Simulation summary

NaPO₃ in R-3c, biaxially strained by +3% in the (0001) plane / r²SCAN / lattice constant a 5.500 Å / lattice constant c 15.79 Å / density 2.456 g/cm³ / mean distance to the nearest neighbour 1.669 Å / shortest distance from P to its first shell of neighbours 1.481 Å / longest distance from P to its first shell of neighbours 1.481 Å; vs measured: unstrained NaPO3 (amorphous): density = 2.48 g/cm³ (metaphosphate glass)
Al4C2Ge in R3m, at 8 GPa / GGA-PBE / lattice constant a 3.162 Å / lattice constant c 32.93 Å / density 3.575 g/cm³ / mean distance to the nearest neighbour 2.091 Å / shortest distance from Ge to its first shell of neighbours 2.502 Å / longest distance from Ge to its first shell of neighbours 2.502 Å
aluminum gallium oxide (AlGaO₃) in R3c / GGA-PBEsol / lattice constant a 4.893 Å / lattice constant c 13.21 Å / density 5.264 g/cm³ / mean distance to the nearest neighbour 1.886 Å / shortest distance from O to its first shell of neighbours 1.878 Å / longest distance from O to its first shell of neighbours 2.093 Å
TiTaNbCo9 in Amm2, -4.5% uniaxial strain along [001] / GGA-PBE / lattice constant a 3.689 Å / lattice constant b 5.120 Å / lattice constant c 14.71 Å / density 10.18 g/cm³ / mean distance to the nearest neighbour 2.437 Å / shortest distance from Ti to its first shell of neighbours 2.428 Å
GeTi₃O₈ in R3m, biaxially strained by +2.4% in the (0001) plane / GGA-PBEsol / lattice constant a 5.967 Å / lattice constant c 27.82 Å / density 1.999 g/cm³ / mean distance to the nearest neighbour 1.782 Å / shortest distance from Ti to its first shell of neighbours 1.788 Å / longest distance from Ti to its first shell of neighbours 1.827 Å
Pb₄SSe₂Te in C2/m, under uniaxial strain of +2% in the [010] direction / GGA-PBEsol / lattice constant a 14.26 Å / lattice constant b 4.426 Å / lattice constant c 7.463 Å / density 8.190 g/cm³ / mean distance to the nearest neighbour 3.038 Å / shortest distance from Se to its first shell of neighbours 3.059 Å
B2 LuAu in Pm-3m, -3% biaxial strain in the (111) plane / r²SCAN / lattice constant a 3.479 Å / density 14.70 g/cm³ / mean distance to the nearest neighbour 2.969 Å / shortest distance from Au to its first shell of neighbours 2.969 Å / longest distance from Au to its first shell of neighbours 3.141 Å / strain normal to the (111) plane 3.384 %; vs measured: unstrained LuAu (Pm-3m): a = 3.495 Å (diffraction)
niobium titanium silicide (NbTi₃Si₄) in Pmmm, biaxially strained by +0.75% in the (100) plane / GGA-PBE / lattice constant a 3.561 Å / lattice constant b 4.438 Å / lattice constant c 7.639 Å / density 4.798 g/cm³ / mean distance to the nearest neighbour 2.603 Å / shortest distance from Si to its first shell of neighbours 2.586 Å
indium selenide (InSe) in R3m / PBE+D3(BJ) / lattice constant a 4.026 Å / lattice constant c 24.81 Å / density 5.543 g/cm³ / mean distance to the nearest neighbour 2.655 Å / shortest distance from Se to its first shell of neighbours 2.655 Å / longest distance from Se to its first shell of neighbours 2.656 Å; vs measured: a = 4.005, c = 24.96 Å (rhombohedral, X-ray diffraction), density = 5.53 g/cm³ (rhombohedral)
TaNbMo3 in R3m / GGA-PBE / lattice constant a 4.538 Å / lattice constant c 14.02 Å / density 11.20 g/cm³ / mean distance to the nearest neighbour 2.754 Å / shortest distance from Ta to its first shell of neighbours 2.771 Å / longest distance from Ta to its first shell of neighbours 3.204 Å
ZnC₂Se₂ in Pc, under 2 GPa pressure / GGA-PBEsol / lattice constant a 5.096 Å / lattice constant b 4.388 Å / lattice constant c 6.792 Å / density 5.626 g/cm³ / mean distance to the nearest neighbour 1.809 Å / shortest distance from Se to its first shell of neighbours 1.913 Å
Ti₄Si₃Ge in Pmmm, biaxially strained by +2% in the (010) plane / GGA-PBEsol / lattice constant a 3.701 Å / lattice constant b 4.100 Å / lattice constant c 15.48 Å / density 4.925 g/cm³ / mean distance to the nearest neighbour 2.668 Å / shortest distance from Si to its first shell of neighbours 2.649 Å